Task: estimate the DFT-PBEsol result for B2 NiAl (space group Pm-3m) (-1.6% biaxial strain in the (111) plane).
Answer: average DOS within approximately ±0.2 eV of the Fermi level 0.400 states/eV per atom, mean carrier speed at the Fermi energy 7.474 10⁵ m/s, elastic strain energy 7.519 meV atom⁻¹ and mean biaxial stress (tension positive) -6.488 GPa

Q: What does SevenNet-0 (machine-learned potential) give for SnCa6Sr (space group P4/mmm)?
A: The G_VRH is 7.00 GPa, the VRH Young's modulus is 18.75 GPa, the elastic tensor component C11 is 24.19 GPa, the elastic tensor component C12 is 16.44 GPa, the elastic tensor component C13 is 16.44 GPa and the elastic tensor component C33 is 29.91 GPa.

Q: What does DFT-PBEsol give for NbWO4 (space group Cmmm) (uniaxial strain ε = -1% along [010])?
A: The maximum distance from O to its first-shell neighbors is 2.064 angstrom and the ⟨ε_⊥⟩ is 0.205 %.

Q: What does DFT-PBE give for a two-dimensional crystal of WNb3S4Se4 (ε_yy = +3%, other strain components zero, y in-plane and ⊥ shortest lattice vector) (remark: doubtful)?
A: The WF is 5.53 eV.

Task: estimate the DFT-PBEsol result for ZrHfN2 (space group P4/mmm).
Answer: elastic tensor component C13 107.8 GPa, elastic tensor component C33 611.6 GPa, elastic tensor component C44 123.5 GPa, Hill-averaged Poisson ratio 0.253, speed of sound (longitudinal, polycrystalline) 6.826 km/s and aggregate shear-wave velocity V_S 3.927 km/s

Q: What does DFT-r2SCAN give for Co2PtPdSi2 (space group P-4m2)?
A: The calculated band-gap energy is 0.00 eV.

Task: estimate the PET-OMat-S (machine-learned potential) result for wurtzite HgS (space group P63mc).
Answer: G_VRH 16.01 GPa, VRH Young's modulus 43.40 GPa, elastic tensor component C11 72.08 GPa, elastic tensor component C12 42.43 GPa, elastic tensor component C13 34.64 GPa and elastic tensor component C33 84.26 GPa

Task: estimate the DFT-HSE06 result for InAl2GaO6 (space group R3) (+2% biaxial strain in the (0001) plane).
Answer: calculated band-gap energy 4.23 eV

Q: What does DFT-PBEsol give for a two-dimensional crystal of Bi2CdSe4?
A: The IP is 5.72 eV.

Task: estimate the SevenNet-0 (machine-learned potential) result for HgCuNa (space group P-6m2).
Answer: elastic tensor component C44 8.94 GPa, Hill-averaged Poisson ratio 0.314, speed of sound (longitudinal, polycrystalline) 2.237 km/s, aggregate shear-wave velocity V_S 1.165 km/s and Debye temperature (elastic) 139.9 K

Task: estimate the MACE-MPA-0 (machine-learned potential) result for AlMn3Ni4 (space group Im-3m).
Answer: bulk modulus 159 GPa

Task: estimate the GLLB-SC result for HfSnN2 (space group Ima2).
Answer: hole effective mass (harmonic mean over directions) 0.743 m_e

Q: What does DFT-r2SCAN give for Mo5W3N8 (space group P-3m1) ((0001)-plane biaxial strain: -2%)?
A: The volume is 9.8 A^3/atom.

In the lab, Pd (Fm-3m) at ambient pressure shows a band gap of 0 eV (a metal, no gap).
Q: What does DFT-PBEsol give for Pd (space group Fm-3m) (P = 6 GPa)?
A: The calculated band-gap energy is 0.00 eV.

Q: What does PBEsol+U give for Fe2LiNaF6 (space group Amm2) (uniaxial strain ε = +0.5% along [100])?
A: The net magnetic moment μ is 0.80 μ_B/atom.

Experimentally, InP (F-43m) has a volume of 25.03 Å³/atom (diffraction).
Task: estimate the DFT (LDA) result for zinc-blende InP (space group F-43m).
Answer: volume 24.7 A^3/atom

Q: What does RPBE give for Ti2PbSrO6 (space group P4/mmm) (remark: doubtful)?
A: The hole effective mass (harmonic mean over directions) is 1.520 m_e.

Task: estimate the PBE+U result for ZnMnO2 (space group Pmc2_1).
Answer: net magnetic moment μ 1.25 μ_B/atom

Task: estimate the DFT-PBEsol result for Al2ScLa3O9 (space group Cmmm).
Answer: calculated direct band gap 3.161 eV

Task: estimate the optB88-vdW result for ZrBr3 (space group P63/mcm) (+0.8% biaxial strain in the (11-20) plane).
Answer: volume 31.1 A^3/atom

Q: What does CHGNet 0.3.0 (machine-learned potential) give for Mg7Li (space group P-6m2) ((0001)-plane biaxial strain: +0.5%)?
A: The elastic strain energy is 0.185 meV atom⁻¹ and the mean biaxial stress (tension positive) is 0.260 GPa.

Task: estimate the Stillinger-Weber (force field) result for Cd2SSe (space group R3m) (-3% biaxial strain in the (0001) plane, other dimensions held).
Answer: elastic strain energy 21.86 meV atom⁻¹ and mean biaxial stress (tension positive) -4.677 GPa

Task: estimate the MACE-MPA-0 (machine-learned potential) result for Ni3Co3Mg2C2 (space group P4mm) (remark: without LO-TO splitting).
Answer: top zone-centre optical mode 537 1/cm

Q: What does PET-OMat-S (machine-learned potential) give for SiAl2 (space group P6_222)?
A: The volume is 16.0 A^3/atom.

Q: What does HSE06@PBE give for In2GaAl3N6 (space group Cm) (+2.4% uniaxial strain along [100])?
A: The calculated direct band gap is 2.554 eV.

Q: What does MACE-MPA-0 (machine-learned potential) give for InBAlN3 (space group P2_1) (uniaxial ε_[010] = -3.6%, ε_⊥ = 0)?
A: The elastic strain energy is 12.12 meV atom⁻¹ and the uniaxial stress (+ tensile, − compressive) is -11.22 GPa.

Q: What does PET-OMat-S (machine-learned potential) give for Bi3AlGa2 (space group P6_3mc) (remark: without LO-TO splitting)?
A: The top zone-centre optical mode is 266 1/cm.

Experiment gives HfO2 (P21/c) a highest zone-centre phonon of 773 cm⁻¹ (Raman scattering).
Task: estimate the DFT-PBEsol result for anatase HfO2 (space group I41/amd) (remark: doubtful; without LO-TO splitting).
Answer: top zone-centre optical mode 659 1/cm

Task: estimate the DFT-HSE06 result for a two-dimensional crystal of W2S3Se (remark: doubtful).
Answer: IP 5.75 eV

Task: estimate the LAK result for Ti2HfBa3O9 (space group P4/mmm).
Answer: calculated band-gap energy 2.31 eV

Task: estimate the rev-vdW-DF2 result for PHF2 (space group P2_12_12_1) ((001)-plane biaxial strain: -2.25%) (remark: doubtful).
Answer: hole effective mass (harmonic mean over directions) 1.372 m_e

Q: What does PBE+D3(BJ) give for ReTiS3Te (space group P3m1)?
A: The density is 6.448 g/cm³, the mean nearest-neighbour distance is 2.456 angstrom, the cell parameter a is 3.341 angstrom, the length of lattice vector c is 12.19 angstrom and the mean distance between the titanium site and the 6 closest atoms is 2.577 angstrom.